Simulation summary

compound; space group; system; theory; computed electronic band gap [eV]; experimental value
NbAlN2; P3m1, #156; -; GGA-PBEsol; 0.00; -
ordered Hf0.5Zr0.5O2; P21, #4; +0.8% biaxial strain parallel to (100); HSE06@PBE; 5.64; -
ordered Cs0.5K0.5CaP; Pmmm, #47; -; PW91; 0.00; -
ordered GeS0.5Se0.5; Pmn21, #31; +1.6% biaxial strain parallel to (010); GW (G₀W₀@PBE); 1.46; unstrained GeS0.5Se0.5 (alloy, Pnma): band gap 1.38 eV (polarised absorption and photoreflectance)